Computed values

Calculations on a sheet of α-SnO (P4/nmm) (5 layers) with LDA yield a calculated E_g of 0.37 eV. Experimentally, SnO (P4/nmm) has an optical gap of 4.2 eV (nanostructure, 1 layer, electron energy-loss onset).
With PBEsol, we obtain for the (0001) surface of Pt2Ga3 (P-3m1) (15.8 Å film) a calculated E_g of 0.00 eV.
Calculations on BaCO₃(11-20) (R3m) (8.1 Å thick) with HSE06@PBE yield a calculated E_g of 5.45 eV.
Calculations on Ga₈Te₄Se₃S (P3m1) with PBEsol+D3(BJ) yield a calculated E_g of 0.16 eV.